{"formula": "MgCdMn2Te4", "sg": "R3m, No. 160", "xc": "r2SCAN", "remark": "not the ground state", "atomic volume [Å^3/atom]": 33.4}
{"formula": "gamma-Ni", "case": "+0.75% uniaxial deformation along [111]", "xc": "MEAM (force field)", "atomic volume [Å^3/atom]": 11.0, "observed": "unstrained Ni (Fm-3m): volume = 10.94 Å³/atom (diffraction)"}
{"formula": "C4H14Cl2CoN2O6", "sg": "P21/c, No. 14", "xc": "HISS", "atomic volume [Å^3/atom]": 10.8, "observed": "volume = 10.00 Å³/atom (120 K, diffraction)"}
{"formula": "CeNi", "sg": "R-3m, No. 166", "xc": "OFR2", "atomic volume [Å^3/atom]": 17.1}